Calculated properties

* BiBrSr2 (R-3m): HSE06 volume 38.3 Å³ per atom
* α-cristobalite silica: PET-OMat-S+D3(BJ) (machine-learned potential) volume 13.9 Å³ per atom; vs observed: volume 14.40 Å³/atom (338 K, diffraction)
* Bi2Fe2NSr2 (C2/m): PET-OMat-S (machine-learned potential) (remark: not the ground state) volume 23.2 Å³ per atom
* ordered Ba0.5Sr0.5C2 (C2/m), 2 + 2 superlattice: HSE06 volume 21.3 Å³ per atom